Computed values

Task: estimate the GFN1-xTB (tight binding) result for Ge (space group P43212) (-1.2% uniaxial strain along [110]).
Answer: calculated smallest direct gap 0.551 eV

Task: estimate the HSE06@PBE result for MgS (space group P3m1, #156) ((0001) in-plane biaxial strain of +1%).
Answer: calculated smallest direct gap 4.220 eV

Q: What does DFT-HSE06 give for ordered Hf0.5Ti0.5O2 (space group I-4m2, #119)?
A: The calculated smallest direct gap is 4.075 eV.

Q: What does HSE06@PBE give for Li2SeO4 (space group Cmcm, #63) (at the lattice parameters of Li2SO4)?
A: The calculated smallest direct gap is 5.997 eV.

Task: estimate the MS2 result for sinoite (Si2N2O) ([001] axis strained uniaxially by -1%).
Answer: calculated smallest direct gap 5.495 eV

Task: estimate the GW (G0W0@PBE) result for BAlP2 (space group P3m1, #156).
Answer: calculated smallest direct gap 2.062 eV

Measurements on GaAlO3 (alloy, R-3c) find a band gap of 6.45 eV (film, XPS energy-loss onset).
Q: What does DFT-PBE give for GaAlO3 (space group R3m, #160)?
A: The calculated smallest direct gap is 3.064 eV.

Q: What does DFT (LDA) give for vacancy-ordered double perovskite K2PtBr6 (under 2 GPa pressure)?
A: The calculated smallest direct gap is 0.566 eV.